Simulation summary

Task: estimate the PET-OMat-S (machine-learned potential) result for orthorhombic Co₅IrTaTi (No. 25).
Answer: wavenumber of the lowest-lying optical phonon at the Brillouin zone centre (negative if imaginary) 117.3 cm^-1

Task: estimate the rev-vdW-DF2 result for trigonal Mo₃NbSe₃Te₅ (No. 156).
Answer: electronic density of states near the Fermi level (within about 0.4 eV) 0.304 states/eV per atom

Task: estimate the HSEsol result for tetragonal MnCuSrGe₂ (No. 119) (+2% uniaxial strain along [001]) (remark: doubtful).
Answer: strain energy 2.355 meV/atom and tension-positive uniaxial stress 1.863 GPa

Task: estimate the HSE06+D3 result for LaFCl2 (R3m).
Answer: average electron effective mass 1.26 m_0

Task: estimate the hybrid DFT (HSE06) result for Cs2NiBi2 (Cmcm) (on the lattice of Cs2PdBi2).
Answer: computed band gap Eg 1.03 eV

Q: What does rMS-RPBEl give for orthorhombic Hf₄C₃O (No. 65)?
A: The ΔEf is -1.41 eV per atom.

Q: What does DFT (r2SCAN) give for orthorhombic LuSiNO₂ (No. 74) (on the lattice of LuTiNO2)?
A: The reciprocal of the direction-averaged inverse hole effective mass is 0.633 m_0 and the median optical transition energy E_med is 8.038 eV.

Q: What does DFT (r2SCAN) give for cubic ScCaRaPO₆ (No. 216) (remark: doubtful)?
A: The reciprocal of the direction-averaged inverse hole effective mass is 1.605 m_0.

Q: What does AM05 give for TiMnCo4Sn2 (P4/nmm) (remark: doubtful: it includes the strain energy of another functional's geometry)?
A: The ΔEf is -0.27 eV per atom.

Task: estimate the DFT (LDA) result for cubic AgCo₂Nb (No. 221).
Answer: electronic density of states near the Fermi level (within about 0.4 eV) 0.846 states/eV per atom

Task: estimate the DFT-PBEsol result for tetragonal FeRb₂F₅ (No. 123).
Answer: magnetization M 0.00 μB/atom

Q: What does r2SCAN+rVV10 give for rhombohedral AgYO₃ (No. 167) (on the lattice of YCuO3) (remark: doubtful)?
A: The electronic density of states near the Fermi level (within about 0.2 eV) is 0.113 states/eV per atom.

Task: estimate the DFT-PBEsol result for hexagonal SnFe₃U₂ (No. 194) (remark: doubtful).
Answer: computed band gap Eg 0.00 eV

Q: What does DFT (r2SCAN) give for tetragonal Pb₂WMoHf₄ (No. 123)?
A: The atomic volume is 20.3 Å3/atom.

Task: estimate the MACE-MPA-0 (machine-learned potential) result for hexagonal Al₃OsHf₂ (No. 194).
Answer: atomic volume 16.8 Å3/atom

Task: estimate the DFT (r2SCAN) result for a two-dimensional crystal of Hf₃S₄Se₂.
Answer: reciprocal of the direction-averaged inverse hole effective mass 0.213 m_0

Q: What does DFT-PBEsol give for Y3RuZn3Ge2 (P-62m)?
A: The wavenumber of the lowest-lying optical phonon at the Brillouin zone centre (negative if imaginary) is 94.36 cm^-1.

Q: What does MACE-MPA-0 (machine-learned potential) give for Sc6ZrTa (Pmm2)?
A: The atomic volume is 22.5 Å3/atom.

Q: What does DFT (r2SCAN) give for tetragonal Zn₃RuMg₄ (No. 123)?
A: The ρ is 4.908 g/cm^3, the ⟨dNN⟩ is 2.760 Å, the cell length a is 3.303 Å, the unit-cell parameter c is 12.24 Å and the mean first-shell distance at the Zn site is 2.957 Å.

Task: estimate the M06-SX result for monoclinic GaIn₃TeSe₂S (No. 10) (+1.5% shear strain between [100] and [010]).
Answer: computed Eg^dir 1.331 eV

Task: estimate the DFT (r2SCAN) result for wurtzite ZnTe (-2% uniaxial strain along [11-20]).
Answer: atomic volume 28.3 Å3/atom
Experiment gives unstrained ZnTe (P63mc) a volume of 27.59 Å³/atom (diffraction).

Q: What does TASK give for trigonal BiMgKBr₆ (No. 149) (at 3 GPa)?
A: The reciprocal of the direction-averaged inverse hole effective mass is 2.736 m_0.

Q: What does DFT-PBEsol give for cubic Al₄Ir₇CoMn₄ (No. 215)?
A: The ρ is 13.62 g/cm^3, the ⟨dNN⟩ is 2.553 Å, the cell length a is 5.955 Å and the average nearest-neighbor distance at the 8-coordinate Ir site is 2.585 Å.

Q: What does DFT-PBEsol give for tetragonal NbHfPb₂O₆ (No. 139)?
A: The atomic volume is 13.6 Å3/atom.